Compound & Space group & System & Functional & Remark & Result & experiment \\
\hline
tetragonal BaFe2As2 & I4/mmm & (101) surface, 3.7 Å film & GGA-PBEsol & - & work function 4.16 eV & BaFe2As2 (122-type iron arsenide, I4/mmm): work function 1.8 eV ((001) face, photoemission spectroscopy) \\
BSe & - & Al substituting for B in a sheet, 1 in 32 & vdW-DF3-opt2 & - & ionization potential 5.85 eV & - \\
Sr2GeO4 & Fddd & (010) surface plane, 5.2 Å film & GGA-PBEsol & - & electron affinity 2.63 eV & - \\
RhCoCuAl3 & Amm2 & (010) surface plane, 6.2 Å film & HSE06 hybrid DFT & - & density of states within about 0.2 eV of the Fermi level 0.243 states/eV per atom & - \\
ZrCu3 & P63/mmc & (10-10) surface plane, 9.7 Å film & HISS & - & density of states within about 0.2 eV of the Fermi level 0.354 states/eV per atom & - \\
Hf5Rh4Zn & P4/mmm & (101) surface, 12.9 Å film & HISS & - & calculated band gap 0.00 eV & - \\
Ba3LaO4 & C2/m & (010) surface plane, 9.4 Å film & HSE06 hybrid DFT & - & calculated band gap 0.00 eV & - \\
IrP2 & P21/c & - & r2SCANh & - & calculated widest gap near the Fermi level 1.225 eV; calculated gap between filled and empty levels 1.225 eV & optical gap 1.1 eV (298 K) \\
Mg5Ni & P4/mmm & - & EAM (force field) & doubtful: it relaxed to a cell whose proportions differ from the given one's by over 8%; without LO-TO splitting & highest zone-center phonon frequency 270 cm⁻¹ & - \\
Y2RhAl8 & P4/mmm & substitutional zinc impurity at the aluminum site (site 3 of 3), 3.12% Zn & r2SCAN+D3(BJ)-ATM & - & density of states within about 0.4 eV of the Fermi level 0.273 states/eV per atom & - \\
Sr5Ga2Al3Sn & P-6m2 & neutral aluminum antisite on the gallium site, 33-atom cell, from the pure elements & PET-MAD-S 1.6 (machine-learned potential) & - & formation energy 0.58 eV & - \\
ZnC & P63/mmc & substitutional gallium impurity at the zinc site, 25% Ga & vdW-DF-cx & - & density of states within about 0.4 eV of the Fermi level 0.159 states/eV per atom & - \\
ScAu4 & I4/m & - & GGA-PBEsol & - & bulk modulus 157 GPa & - \\
Sr6AgIn & C2/m & neutral interstitial hydrogen, 32-atom cell, from the pure elements & GGA-PBEsol & - & formation energy -0.72 eV & - \\
Li7TaO6 & R3 & substitutional copper impurity at the lithium site (site 1 of 3), 1 in 28 & r2SCAN meta-GGA & - & substitution energy 3.74 eV & - \\
BaZn2Sb2 & P-3m1 & (11-20) surface plane, 9.1 Å film & r2SCAN+SOC & - & electron affinity 2.70 eV & - \\